{"formula": "bismuth selenide (Bi3Se4)", "sg": "R-3m", "case": "ε_[1-100] = +0.8%, uniaxial", "xc": "LDA", "cell volume per atom [Å^3/atom]": 27, "measured": "unstrained Bi3Se4 (R-3m): volume 29.67 Å³/atom (diffraction)"}
{"formula": "intermetallic PdNi3", "sg": "Cmmm", "xc": "PBE", "density of electronic states g(E) within roughly 0.2 eV on either side of the Fermi level [states/eV per atom]": 1.575, "mean Fermi velocity ⟨vF⟩ [10⁵ m/s]": 2.483, "spin polarization ratio near the Fermi energy [%]": -78.73, "largest local magnetic moment (spin contribution) [μB]": 0.779}
{"formula": "anatase-type ZrO2", "xc": "r²SCAN+rVV10", "remark": "doubtful: it includes the strain energy of another functional's geometry", "energy difference ΔE with respect to the fluorite structure [meV per atom]": 30.74}
{"formula": "Pt", "xc": "PBEsol", "density of electronic states g(E) within roughly 0.2 eV on either side of the Fermi level [states/eV per atom]": 1.781, "mean Fermi velocity ⟨vF⟩ [10⁵ m/s]": 4.321, "G_VRH [GPa]": 79.04, "modulus of elasticity (Hill average) [GPa]": 217.7, "single-crystal elastic constant C11 [GPa]": 375.8, "single-crystal elastic constant C12 [GPa]": 256.4, "measured": "shear modulus 63.12 GPa (298 K), Young's modulus 170 GPa (fcc, 293 K), C11 346.7 GPa (single crystal, 300 K), C12 250.7 GPa (single crystal, 300 K)"}
{"formula": "intermetallic CoFe", "sg": "Cmmm", "xc": "WC", "total magnetic moment per atom [Bohr magnetons per atom]": 2.1, "measured": "CoFe (Pm-3m): saturation moment per atom 2.42 μB (ordered alloy)"}
{"formula": "manganese telluride (MnTe)", "sg": "Cmcm", "xc": "PBEsol", "remark": "doubtful", "ρ_calc [g/cm³]": 6.978, "average nearest-neighbor distance [Å]": 2.774, "unit-cell parameter a [Å]": 3.970, "c-axis length [Å]": 5.967, "average distance from the Mn site to its 8 nearest neighbors [Å]": 2.846, "measured": "MnTe (α, NiAs type, P63/mmc): density 6.14 g/cm³ (from older lattice constants, X-ray lattice constants)"}
{"formula": "ZrHfS2Se2", "sg": "C2", "case": "C2 site ordering, fraction of unlike pairs = 50%", "xc": "PBEsol", "formation energy [eV/atom]": -1.1}
{"formula": "intermetallic RhCuAl4", "sg": "P4/mmm", "xc": "PET-OMAD-S (machine-learned potential)", "cell volume per atom [Å^3/atom]": 16}
{"formula": "SbNbCSn", "sg": "P3m1", "case": "pressurized to 0.5 GPa", "xc": "PBE", "mean Fermi velocity ⟨vF⟩ [10⁵ m/s]": 3.701}
{"formula": "calcium zirconium palladium phosphide (CaZrPd4P4)", "sg": "C2/m", "xc": "SevenNet-0 (machine-learned potential)", "remark": "doubtful: it relaxed to a cell whose proportions differ from the given one's by over 8%", "cell volume per atom [Å^3/atom]": 17}
{"formula": "Hg3S2Se", "sg": "P3m1", "xc": "LDA", "lowest optical phonon frequency at Γ (imaginary shown as negative) [1/cm]": 20.36}
{"formula": "intermetallic NbZn2", "sg": "Fd-3m", "xc": "SevenNet-l3i5 (machine-learned potential)", "lowest optical phonon frequency at Γ (imaginary shown as negative) [1/cm]": 98.26}